Simulation summary

At the AM05 level, Mn₃Sn (P6₃/mmc) (remark: in its own antiferromagnetic order) shows a magnetic moment per atom of 0.00 μ_B/atom.

In the lab, Y3Ga5O12 (Ia-3d) shows an optical gap of 5.93 eV (8 K, host exciton peak). At the G₀W₀@PBE level, Y₃Ga₅O₁₂ garnet (at the r2SCAN geometry) shows a theoretical smallest valence-to-conduction band separation at the same k-point of 5.70 eV.

At the MS2 level, OsO₂ (P4₂/mnm) shows a magnetic moment per atom of 0.00 μ_B/atom.

According to r2SCAN+D3, MnGeP₂ (I4̄2d) (remark: D3 may have made this false) has a spin magnetic moment of Mn of 3.86 Bohr magnetons.

According to GGA-PBE, Ba₂NiWO₆ (Fm3̄m) has a longitudinal sound speed of 5.30 km/s, a transverse acoustic velocity of 2.91 km/s and a characteristic Debye temperature Θ of 404 K.

In experiments on ScPd (Pm-3m), the formation enthalpy is -178.6 kJ/mol (powder, direct synthesis calorimetry). At the BLYP level, ScPd (Pm3̄m) shows an enthalpy of formation of -0.97 eV atom⁻¹.

Measurements on C (Fd-3m) find a highest zone-centre phonon of 1332 cm⁻¹ (diamond, single crystal, Raman). According to r2SCAN+D3, cubic diamond (C) (remark: without LO-TO splitting) has an ω_max(Γ) of 1332 cm-1.

According to vdW-DF-cx, Pd₃Si (Pnma) has an atomic volume of 14.3 Å3/atom.

Measurements on InI (Cmcm) find a formation enthalpy of -27.8 kcal/mol (298 K). At the PET-MAD (a learned potential that was trained on r2SCAN), at its own relaxed structure and not DFT's level, InI (Cmcm) shows an enthalpy of formation of -0.55 eV atom⁻¹.

Experiment gives Pd2Ge (P-62m) a = 6.712, c = 3.408 Å (Fe2P type). At the revPBE level, Fe2P-type Pd₂Ge shows a unit cell dimension a of 6.794 Å and a c-axis length of 3.535 Å.

According to rev-vdW-DF2, Ni₃S₂ (R32) has a magnetic moment per atom of 0.00 μ_B/atom.

As measured, Mg2Si (Fm-3m) has a = 6.351 Å. According to HSE06, Mg₂Si (Fm3̄m) has a unit cell dimension a of 6.338 Å.

When NaSi3BO8 (P-1) is measured, the bulk modulus is 68.7 GPa (triclinic feldspar, B ordered in T1o, high-pressure powder X-ray diffraction). At the HSE06 level, NaSi₃BO₈ (P1̄) shows a bulk modulus B_0 of 73 GPa.

Experiment gives ZrPd3 (P63/mmc) a formation enthalpy of -338 kJ/mol, or -0.875 eV per atom. At the PBE+D3 level, D024 ZrPd₃ (P6₃/mmc) shows an enthalpy of formation of -0.86 eV atom⁻¹.

As measured, Gd4GaSbS9 (Aea2) has a = 13.573, b = 13.896, c = 14.098 Å (293 K, diffraction, on the paper's own axes). According to HSE06, Gd₄GaSbS₉ (Aea2) has a unit cell dimension a of 13.582 Å, a unit-cell edge length b of 13.974 Å and a c-axis length of 14.266 Å.

When SrClF (P4/nmm) is measured, the C33 is 76.8 GPa (ultrasonic and Brillouin scattering), the C44 is 28.7 GPa (ultrasonic and Brillouin scattering) and the C66 is 31.5 GPa (ultrasonic and Brillouin scattering). At the PBE+D3 level, matlockite-type SrClF (P4/nmm) shows a C33 of 75.8 GPa, a C44 of 26.9 GPa and a C66 of 29.6 GPa.

At the r2SCAN+D4 level, TiP-type MoC shows a bulk modulus B_0 of 354 GPa.

According to r2SCAN+D3, YTe3 (Cmcm) has an enthalpy of formation of -1.09 eV atom⁻¹.

As measured, ZrSe3 (P21/m) has a band gap of 1.1 eV (single crystal, 295 K, optical absorption). According to G₀W₀@r2SCAN, plus r2SCAN's shift by spin-orbit coupling, ZrSe3 (P21/m) (on the r2SCAN+rVV10 structure) has a theoretical band gap of 1.22 eV.

In experiments on CdCl2 (R-3m), the band gap is 6.4 eV (single crystal, near-normal-incidence reflectance). At the HSE06 level, CdCl₂ (R3̄m) (r2SCAN+rVV10 optimized structure) shows a theoretical smallest valence-to-conduction band separation at the same k-point of 5.13 eV.

At the OFR2 level, beta1-Ni₃Si shows a C33 of 353 GPa, a C44 of 147 GPa and a C66 of 147 GPa.

At the GGA-PBE level, CsSbSe₂ (P2₁/c) shows a theoretical smallest valence-to-conduction band separation at the same k-point of 1.32 eV.

When Ni2SiO4 (Fd-3m) is measured, the formation enthalpy is -1390 kJ/mol (powder, 298.15 K). According to PBE0, gamma-Ni₂SiO₄ has an enthalpy of formation of -2.11 eV atom⁻¹.

As measured, CuFe2S3 (Pnma) has an ordered moment of 3.2 μB (orthorhombic cubanite, single crystal, for Fe, neutron diffraction). At the GGA-PBE level, cubanite (CuFe₂S₃) shows a spin magnetic moment of Fe of 2.72 Bohr magnetons.